Compound & Symmetry & Case & Functional & Remark & Result & observed \\
\hline
Sn2Sb2Se5 & Cm & -1% [100] uniaxial strain & HSE & - & computed E_g 0.00 eV & - \\
NaInS2 & R-3m & - & GGA-PBE & - & unit-cell parameter a 3.850 Å; cell parameter along the c axis 20.11 Å; volumetric mass density 3.897 g/cm3; mean NN distance 2.727 Å; shortest bond length from In to its first coordination sphere 2.665 Å; largest In–ligand distance in the first coordination shell 2.665 Å & a = 3.803, c = 19.89 Å (diffraction) \\
YTaO4 & Cmmm & - & DFT-LDA & - & computed E_g 2.63 eV & YTaO4 (phase not stated): optical gap = 5.0 eV (luminescence excitation spectrum) \\
TaSiC2 & P3m1 & - & r²SCAN & - & ΔH_f 0.01 eV/atom & - \\
lead zirconate titanate 50/50 & P4/mmm & - & GGA-PBEsol & doubtful & effective mass of electrons 0.77 m0 & - \\
CdTiAs2 & R3m & - & GGA-PBEsol & - & volumetric mass density 5.154 g/cm3; mean NN distance 2.460 Å; unit-cell parameter a 4.284 Å; cell parameter along the c axis 18.86 Å; average first-shell bond length around the As site 2.859 Å & - \\
zinc(II) iodide & P4_2/nmc & - & rVV10 & doubtful & directional harmonic mean hole mass ⟨1/m_h*⟩⁻¹ 0.601 m0 & - \\
Li2TaVO6 & R3 & +3% [0001] uniaxial strain & GGA-PBE & - & average volume per atom 10.5 Å³/atom & - \\
InGaO3 & R-3c & - & r²SCAN & - & average volume per atom 10.7 Å³/atom & InGaO3 (P63/mmc): volume = 11.42 Å³/atom (diffraction) \\
SnSiO4 & C2 & - & DFT-LDA & - & computed E_g 2.87 eV & - \\
butter of arsenic & P2_12_12_1 & under uniaxial strain of -3% in the [001] direction, other dimensions fixed & r2SCAN+D3(BJ) & - & mean NN distance 2.190 Å; shortest bond length from Cl to its first coordination sphere 2.185 Å; largest Cl–ligand distance in the first coordination shell 2.199 Å & - \\
ZnTiO2Cl2 & Pmm2 & - & PBE+D3(BJ) & doubtful & effective mass of electrons 1.08 m0 & - \\